Task: estimate the mBJ result for Sr2TiSnS6 (P-3m1).
Answer: directional harmonic mean hole mass ⟨1/mh*⟩⁻¹ 0.628 m0

Task: estimate the GW (G₀W₀@PBE) result for cubic BaTiO3 (Pm-3m) (+1.5% shear strain between [110] and [001]).
Answer: theoretical band gap 2.99 eV
Measurements on unstrained BaTiO3 (Pm-3m) find a band gap of 3.41 eV (thermal gap from high-temperature equilibrium conductivity (above 600 C), conductivity minimum vs PO2).

Q: What does DFT (PBEsol) give for cobalt diantimonide (CoSb2) (Pnnm) (ε_[010] = +2%, uniaxial)?
A: The theoretical band gap is 0.00 eV.
When unstrained CoSb2 (P21/c) is measured, the band gap is 0.17 eV (thermal gap).

Q: What does DFT (PBEsol) give for CuZr (Cm)?
A: The cell volume per atom is 16.9 Å³/atom.

Task: estimate the DFT (PBE) result for Ge2SiN4 (P2_1/m) (-1.6% (010) biaxial strain) (remark: doubtful).
Answer: total energy per atom referenced to zero strain 9.236 meV/atom

Task: estimate the PBE+D3(BJ) result for NbPt2Se6 (C2/m).
Answer: cell volume per atom 21.2 Å³/atom

Q: What does MACE-MPA-0 (machine-learned potential) give for ordered Sc0.75Al0.25N (Cmmm)?
A: The cell volume per atom is 10.8 Å³/atom.

Task: estimate the DFT (PBE) result for nickel monoboride (NiB) (Cmcm).
Answer: DOS within ~0.2 eV of EF 0.299 states/eV per atom, average electron speed at the Fermi level 4.555 10⁵ m/s, direction-averaged ωp 4.777 eV and directionally averaged resistivity–mean free path product 11.30 10⁻¹⁶ Ω m²

Task: estimate the PET-OMat-S (machine-learned potential) result for MgCd3Zn2Te6 (P3m1).
Answer: cell volume per atom 33.8 Å³/atom

Q: What does AM05 give for wurtzite CdTe (P63mc)?
A: The theoretical band gap is 0.78 eV.
Experiment gives CdTe (wurtzite, P63mc) a band gap of 1.53 eV (nanostructure, micro-photoluminescence).

Q: What does DFT (PBE) give for Fe3Sn (Fm-3m)?
A: The DOS within ~0.2 eV of EF is 0.888 states/eV per atom, the average electron speed at the Fermi level is 3.307 10⁵ m/s, the spin polarisation near the Fermi level is -43.94 % and the max. atomic spin moment ms is 2.592 Bohr magnetons.
When Fe3Sn (D0_19, P63/mmc) is measured, the ordered moment is 2.27 μB (for Fe, 77 K).

Q: What does DFT (PBE) give for half-Heusler TiPtGe (remark: without LO-TO splitting)?
A: The highest phonon wavenumber at q = 0 (without LO–TO splitting) is 235 cm⁻¹.

Q: What does DFT (PBEsol) give for marcasite ruthenium diphosphide (+3% (100) biaxial strain)?
A: The lowest ω_opt(Γ) (< 0 if imaginary) is 189.6 cm⁻¹.

Q: What does r2SCAN meta-GGA give for Zr3TiO6S2 (Pm) (remark: doubtful)?
A: The electron effective mass m* is 2.87 m0.

Task: estimate the MACE-MPA-0 (machine-learned potential) result for PbHgSeTe (P3m1).
Answer: cell volume per atom 38.9 Å³/atom

Q: What does DFT (PBEsol) give for ordered PbS0.5Se0.5 (P4/mmm) (ε_[001] = +2%, uniaxial)?
A: The total energy per atom referenced to zero strain is 4.221 meV/atom and the uniaxial stress (+ tensile, − compressive) is 2.447 GPa.